Computed values

When PbHfSiO5 (space group C2/c, #15) (-1.5% (100) biaxial strain) is calculated with HSE06, the calculated electronic band gap is 4.66 eV. When Sc2S2Te (space group Immm, #71) (+3% biaxial (001) strain at constant perpendicular cell length) is calculated with HSE06, the effective mass of electrons is 0.76 m0. When C12H11Cl3CoN6 (space group P-1) (at 0.5 GPa) is calculated with RS-DDH, the calculated electronic band gap is 4.94 eV. We ran MACE-MPA-0 (machine-learned potential) on La2HfRh4Ge3 (space group P-4m2, #115) (+2% biaxial (100) strain at constant perpendicular cell length) and found that its strain energy is 12.03 meV atom⁻¹ and its direction-averaged in-plane stress σ_ip (positive for tension) is 4.676 GPa. We ran CHGNet 0.3.0 (machine-learned potential) on BiNiO3 (space group R3m, #160) and found that its Hill shear modulus is 41.41 GPa, its Young's modulus E in the Hill approximation is 106.0 GPa, its elastic tensor component C11 is 148.3 GPa, its elastic tensor component C12 is 62.17 GPa, its elastic tensor component C13 is 45.66 GPa and its elastic tensor component C33 is 125.4 GPa. We ran PET-OMAD-S (machine-learned potential) on Pb2ZrO2Se2 (space group I4/mmm) (+3% uniaxial strain along [110]) and found that its mean atomic volume is 20.3 Å³ per atom. We ran PET-MAD-S 1.6 (machine-learned potential) on RbLiHgTe2 (space group I-4m2) and found that its formation energy is -0.90 eV atom⁻¹. We ran BEEF-vdW on Co4PtFe (space group Pmm2) and found that its net spin moment is 1.65 μ_B/atom. When CsRb2BiO4 (space group I-42m, #121) is calculated with HSE06, the calculated electronic band gap is 3.51 eV. We ran HSE06 on ordered Cs0.25Rb0.25K0.5SrBi (space group I4mm, #107) (+1.6% (001) biaxial strain) and found that its threshold energy for strong absorption (10 per micrometer) is 2.084 eV, its reflectance at 589 nm is 29.06 %, its index of refraction at 589 nm is 3.257, its extinction coefficient κ (λ = 589 nm) is 0.491, its index of refraction at 193 nm is 0.987 and its extinction coefficient κ (λ = 193 nm) is 1.182. We ran HSE06+BSE on urea phase I (CH4N2O) and found that its E_B of the lowest-lying direct exciton is 2.402 eV, its energy of the lowest optically active exciton is 5.433 eV and its BSE refractive index at 589 nm is 1.656. In the lab, it shows a refractive index of 1.484 (at 589 nm, in the basal plane, mineralogical optical data). When ordered MgSe0.125Te0.875 (space group Pmm2, #25) (+3% uniaxial deformation along [010]) is calculated with PBEsol, the mean atomic volume is 32.6 Å³ per atom. We ran HSE06 on IrPdNi4Ge4Si2 (space group I4mm, #107) (+2.4% biaxial (100) strain at constant perpendicular cell length) and found that its calculated electronic band gap is 0.00 eV. When CsUZrTe5 (space group Pmma, #51) (+0.75% [001]/[010] shear strain) is calculated with PBEsol+SOC, the density of states N(E) averaged over approximately E_F ± 0.4 eV is 0.832 states/eV per atom, the maximum local spin moment is 1.439 μ_B and the largest orbital moment magnitude on any atom is 2.140 μ_B. When SrRhNiBiSb (space group P4/nmm, #129) is calculated with PBEsol, the mean atomic volume is 21.7 Å³ per atom. We ran r²SCAN on Nb4Ag (space group I4/m, #87) (using the Mo4Ag cell parameters) and found that its density of states N(E) averaged over approximately E_F ± 0.2 eV is 0.860 states/eV per atom, its Hill shear modulus is 69.53 GPa, its Young's modulus E in the Hill approximation is 191.1 GPa, its elastic tensor component C11 is 348.2 GPa, its elastic tensor component C12 is 189.5 GPa and its elastic tensor component C13 is 215.8 GPa. When ordered Ba0.5Sr0.5RuO3 (space group Imm2, #44) is calculated with PBEsol, the formation energy is -1.89 eV atom⁻¹. We ran PBEsol on Hf4O5 (space group I4/m, #87) and found that its formation energy is -2.74 eV atom⁻¹. We ran r²SCAN on In5As3S3 (space group Pmm2, #25) (+2.4% (010) biaxial strain) and found that its strain energy is 8.092 meV atom⁻¹ and its direction-averaged in-plane stress σ_ip (positive for tension) is 1.889 GPa. We ran B3PW91 on BaAl2ZrO6 (space group R32, #155) (using the BaAl2TiO6 cell parameters) and found that its calculated direct gap E_g,dir is 4.837 eV. When a sheet of Hf4ZrSe10 (+0.75% biaxial strain in its plane) is calculated with HSE06, the electron affinity is 4.81 eV. When C30H18 (space group P2_1/c, #14) (at p = 2 GPa) is calculated with HSE06+D3, the cell parameter a is 9.077 Å, the cell length b is 14.35 Å, the lattice constant c is 6.308 Å, the ρ_calc is 1.559 g/cm3, the average nearest-neighbor distance is 1.158 Å and the shortest C–X distance (X in the first shell) is 1.077 Å. In the lab, C30H18 (P21/c) shows a = 9.315, b = 14.983, c = 6.506 Å (single crystal, 100 K, single-crystal diffraction, on the paper's own axes). We ran MACE-MPA-0 (machine-learned potential) on Fe2Pd5 (space group C2/c, #15) (-2.4% uniaxial deformation along [010]) and found that its strain energy is 4.119 meV atom⁻¹ and its σ_uniaxial (tensile > 0) is -3.665 GPa. We ran SG4 on BaGe4O9 (space group P321) (-0.8% biaxial strain in the (11-20) plane) and found that its calculated electronic band gap is 3.39 eV.